Compound, Symmetry, System, Theory, Remark, Result, observed
tetragonal Sr2NaSiBr, P4mm, -, PET-MAD-S 1.6 (machine-learned potential), -, E_f -0.8 eV per atom, -
fluorite-type LaH2, Fm-3m, +0.75% uniaxial strain along [001], PBEsol, without LO-TO splitting, highest phonon wavenumber at q = 0 (without LO–TO splitting) 962 cm^-1, -
WSe2 (tungsten(IV) selenide), -, "nanosheet, constrained to the WS2 lattice", HSE06@PBE, -, calculated bandgap 1.9 eV, -
WFe2Al, Fm-3m, -, r²SCAN, not the ground state, DOS within ~0.2 eV of E_F 0.693 states/eV per atom; ⟨v_F⟩ 1.979 10⁵ m/s; spin polarisation in the vicinity of the Fermi level 93.38 %; largest on-site spin moment 0.677 μB, -
PtSSe, -, nanosheet, PBEsol, -, calculated bandgap 1.5 eV, -
AuBr, -, "sheet, -1% biaxial strain in its plane", PBE, -, mean nearest-neighbour distance 2.493 Å; thickness d from the bottommost to the topmost atom 4.017 Å; shortest Br–neighbor distance in the first coordination shell 2.493 Å; longest Br–neighbour distance in the first coordination sphere 2.493 Å, -
monoclinic WMo3O12 (tungsten molybdenum oxide), Pm, biaxially strained by -1.5% in the (001) plane, PBE, -, electron band mass 0.71 m_e, -
wurtzite gallium monoarsenide, P63mc, constrained to the AlAs lattice, PBEsol, -, mean nearest-neighbour distance 2.458 Å; mean bond length between the Ga site and its 4 nearest neighbours 2.460 Å, -
tetragonal ThBi2 intermetallic, P4/nmm, under an applied pressure of 4 GPa, r²SCAN, -, lowest zone-centre optic mode frequency (negative when imaginary) 43.56 cm^-1, -
tetragonal Pb2TiCrO6 (lead titanium chromium oxide), P4/mmm, -, WC, -, E_f -2.1 eV per atom, -
Hg5SSe2Te2, R3m, -, optB88-vdW, -, E_f -0.2 eV per atom, -
tetragonal Be2LiSiGe, P4/nmm, -, r²SCAN, -, calculated bandgap 0.0 eV, -
trigonal Ta2HfSi3C6, P3m1, constrained to the Ta2VSi3C6 lattice, r²SCAN+D3(BJ)+SOC, -, DOS within ~0.4 eV of E_F 0.169 states/eV per atom, -
VW4Si10, I4/mmm, +2% biaxial strain in the (100) plane, PBE, -, DOS within ~0.4 eV of E_F 0.225 states/eV per atom; strain-induced change in total energy 13.92 meV/atom; average in-plane stress (tensile positive) 8.098 GPa, -
monoclinic tungsten diphosphide, -, -2.25% uniaxial deformation along [100], PBEsol, -, lattice parameter along the a axis 8.271 Å; b-axis length 3.158 Å; c lattice constant 7.470 Å; ρ_calc 9.537 g/cm³; mean nearest-neighbour distance 2.362 Å; shortest P–neighbor distance in the first coordination shell 2.162 Å, "WP2 (alpha, monoclinic OsGe2-type, C2/m): a = 8.49, b = 3.162, c = 7.456 Å (single crystal, single-crystal X-ray diffraction, on the paper's own axes); unstrained WP2 (α, C2/m): density = 9.3 g/cm³"
monoclinic In2Ga2AlAs5 (indium gallium aluminum arsenide), Cm, +1.5% uniaxial deformation along [001], r²SCAN, -, strain-induced change in total energy 1.236 meV/atom; applied uniaxial stress (σ > 0 for tension) 1.075 GPa, -
monoclinic Fe2CoPd2Ni3 intermetallic, C2/m, biaxially strained by +0.8% in the (010) plane, PBEsol, -, net spin moment 1.3 μ_B/atom, -
trigonal AgSbSe2 (silver antimony diselenide), P3m1, -, PBEsol, -, volume per atom 29 Å^3/atom, -
tetragonal CoAgCuAl intermetallic, I-4m2, biaxially strained by -2% in the (001) plane, PBEsol, -, (001) out-of-plane strain 2.680 %, -
PdTaNbS6 (palladium tantalum niobium sulfide), -, "nanosheet, biaxially strained in plane by +2%", PBEsol, -, electron work function 5.6 eV, -
monoclinic SnGeO4, P21/c, biaxially strained by -1.6% in the (001) plane, rigid-ion Morse (force field), -, lowest zone-centre optic mode frequency (negative when imaginary) 87.00 cm^-1, -
trigonal caesium antimony bromide, P-3m1, +2% uniaxial deformation along [1-100], PBE, without LO-TO splitting, highest phonon wavenumber at q = 0 (without LO–TO splitting) 197 cm^-1, "unstrained Cs3Sb2Br9 (trigonal layered halide perovskite, P-3m1): highest zone-centre phonon = 210.9 cm⁻¹ (powder, Raman scattering)"
AgGaO2, P4/mmm, -, rev-vdW-DF2, -, volume per atom 13 Å^3/atom, "AgGaO2 (Pna21): volume = 13.59 Å³/atom (293 K, diffraction)"
L10 AgAu, P4/mmm, +3% uniaxial deformation along [100], PBE, without LO-TO splitting, highest phonon wavenumber at q = 0 (without LO–TO splitting) 148 cm^-1, -
trigonal NaLiHg2Te2 (sodium lithium mercury telluride), P-3m1, -, PET-OMat-S (machine-learned potential), -, E_f -0.4 eV per atom, -
tetragonal CaPb2Zr3O9 (calcium lead zirconium oxide), P4mm, biaxially strained by -1.5% in the (001) plane, PBEsol, -, (001) out-of-plane strain 2.116 %, -
RbPbI2Br, P4/mmm, at 2 GPa, PBEsol, -, lattice parameter along the a axis 6.087 Å; c lattice constant 5.657 Å; ρ_calc 4.962 g/cm³; mean nearest-neighbour distance 3.180 Å; shortest Rb–neighbor distance in the first coordination shell 4.155 Å; longest Rb–neighbour distance in the first coordination sphere 4.304 Å, -
monoclinic Ta2TiVC4 (tantalum titanium vanadium carbide), P2/m, -, PBEsol, -, lattice parameter along the a axis 5.290 Å; b-axis length 3.075 Å; c lattice constant 5.333 Å; ρ_calc 10.34 g/cm³; mean nearest-neighbour distance 2.154 Å; lattice angle β of the conventional cell 109.6 deg, -
tetragonal SnSi11 (tin silicide), P-4m2, -, PET-OMat-S (machine-learned potential), -, volume per atom 21 Å^3/atom, -
rhombohedral Pd3Cu3Sn2 intermetallic, R-3m, under an applied pressure of 4 GPa, r²SCAN, -, volume per atom 15 Å^3/atom, -
Zr2VN3, P-6m2, -, PBE, -, volume per atom 11 Å^3/atom, -
trigonal TaSi5C6, P31m, -, GFN1-xTB (tight binding), -, calculated bandgap 0.0 eV, -